Simulation summary

Formula; Symmetry; Case; Functional; Remark; Result; experiment
LiPbH3; Pm-3m; -; PET-MAD-S 1.6 (machine-learned potential); -; lowest zone-center optical phonon frequency (negative if imaginary) -368.6 cm^-1; -
ordered W0.25Mo0.75S2; P-6m2; -; GFN1-xTB (tight binding); doubtful: it relaxed to a cell whose proportions differ from the given one's by over 8%; calculated min. direct gap 0.884 eV; -
Ba2FeAs2O8; C2/m; -; PBE+U; -; maximum spin magnetic moment on a single atom 3.750 μ_B; -
ReMoS4; R3m; -; PBE+D3(BJ); -; density of electronic states g(E) within roughly 0.2 eV on either side of the Fermi level 0.644 states/eV per atom; -
ZnHgSSe; R3m; -1% uniaxial strain along [11-20]; MACE-MPA-0 (machine-learned potential); -; mean atomic volume 25.2 Å^3/atom; -
TaVO5; Pm; pressure: 3 GPa; r2SCAN; -; hole eff. mass (directional harmonic avg.) 1.900 m_e; -
Mn3AlC; Pm-3m; spin-polarized, FM; PBEsol; -; "density of electronic states g(E) within roughly 0.4 eV on either side of the Fermi level 0.850 states/eV per atom; spin polarization ratio near the Fermi energy -26.17 %; maximum spin magnetic moment on a single atom 1.277 μ_B"; Mn3AlC (perovskite type, Pm-3m): ordered moment = 1.25 μB (for Mn)
InAl2As3; C222; under uniaxial strain of -1.6% in the [010] direction; PBEsol; -; "strain energy per atom 1.240 meV/atom; uniaxial stress σ (positive in tension) -0.961 GPa"; -
HfTiN2Cl2; -; nanosheet; PBEsol; -; "mean nearest-neighbour distance 2.249 Å; thickness t measured between outermost atomic centres 6.028 Å; length of lattice vector a 3.474 Å; mean distance d_avg of the 4 nearest atoms from the Ti site 2.037 Å"; -
wurtzite-derived ZnSiN2; -; (001) in-plane biaxial strain of +0.5%; PBE0@PBE; -; calculated bandgap energy 5.50 eV; -
BeReN2; P63/mmc; -; LDA; -; density of electronic states g(E) within roughly 0.2 eV on either side of the Fermi level 0.518 states/eV per atom; -
ordered GaP0.5Sb0.5; P-4m2; -; PET-OMat-S (machine-learned potential); -; mean atomic volume 25.2 Å^3/atom; -
bcc Ni; -; -; r2SCAN; -; "density of electronic states g(E) within roughly 0.2 eV on either side of the Fermi level 1.737 states/eV per atom; average Fermi velocity 3.122 10⁵ m/s"; -
rock-salt MgTe; -; starting from the halite prototype; PBE+D3(BJ); -; calculated bandgap energy 0.42 eV; MgTe (phase not stated): band gap = 3.49 eV
Mn2BiCl; P3m1; -; r2SCANh; -; net magnetic moment μ 0.00 Bohr magnetons per atom; -
W3N8; Cmmm; (100) biaxial strain, ε∥ = +1%, ε⊥ = 0; rev-vdW-DF2; -; density of electronic states g(E) within roughly 0.4 eV on either side of the Fermi level 0.762 states/eV per atom; -
InBiGaAlSb4; Aem2; (100) in-plane biaxial strain of -3%; PBEsol; -; mean atomic volume 32.9 Å^3/atom; -
CoNiCu; I4mm; -; revPBE; -; "density of electronic states g(E) within roughly 0.2 eV on either side of the Fermi level 0.847 states/eV per atom; average Fermi velocity 3.282 10⁵ m/s; spin polarization ratio near the Fermi energy -64.24 %; maximum spin magnetic moment on a single atom 1.690 μ_B"; -
ScPbSbBr2; P-6m2; -; LAK; -; electron effective mass 0.42 m_e; -
HfPtS4; P2/m; -; GLLB-SC; -; calculated min. direct gap 1.440 eV; -
K6Si2O7; P21/c; (100) in-plane biaxial strain of +4.5%; r2SCAN; -; "first-shell O bond distance (max.) 1.697 Å; out-of-plane strain normal to (100) -3.522 %"; -
Ti2V4TaNbSi8; Amm2; -2.4% uniaxial strain along [100], other dimensions held; PBEsol; -; "mean nearest-neighbour distance 2.523 Å; smallest first-neighbour distance of tantalum 2.593 Å; first-shell Ta bond distance (max.) 2.997 Å"; -
NaSbSe2; R-3m; at the lattice parameters of NaAsSe2; PBEsol; -; "Voigt–Reuss–Hill shear modulus 29.89 GPa; Hill-averaged Young's modulus 77.80 GPa; elastic constant C11 116.9 GPa; elastic constant C12 42.75 GPa; elastic constant C13 47.60 GPa"; -
GdGaAl2O6; Cm; -; r2SCAN; -; maximum spin magnetic moment on a single atom 6.755 μ_B; -
ordered Sb2S1.5Se1.5; Pm; under uniaxial strain of +1% in the [010] direction; PBE+D3(BJ); -; "hole eff. mass (directional harmonic avg.) 0.489 m_e; strain energy per atom 0.524 meV/atom; uniaxial stress σ (positive in tension) 0.689 GPa"; -
MgCdHgS3; P3m1; -; LDA; -; mean atomic volume 23.7 Å^3/atom; -
delafossite CuTaN2; R-3m; under uniaxial strain of -2% in the [1-100] direction; PBE; -; "hole eff. mass (directional harmonic avg.) 0.328 m_e; strain energy per atom 5.202 meV/atom; uniaxial stress σ (positive in tension) -6.476 GPa"; -
stannite-type Cu2ZnSnSe4; -; (110) in-plane biaxial strain of -0.8%; PBEsol; -; mean atomic volume 22.5 Å^3/atom; unstrained Cu2ZnSnSe4 (I-42m): volume = 22.93 Å³/atom (diffraction)
PtNi5; P2/m; -; MACE-MPA-0 (machine-learned potential); -; bulk modulus K 219 GPa; -
PdNi2; Immm; ferromagnetic (010) planes stacked antiferromagnetically; PBEsol; doubtful; density of electronic states g(E) within roughly 0.4 eV on either side of the Fermi level 2.079 states/eV per atom; -
AlBAs2; I212121; under uniaxial strain of -2% in the [001] direction; LAK; -; hole eff. mass (directional harmonic avg.) 0.273 m_e; -
GdNi5; P6/mmm; under uniaxial strain of -1.5% in the [11-20] direction; PBEsol; -; mean transverse strain ε_trans 0.458 %; -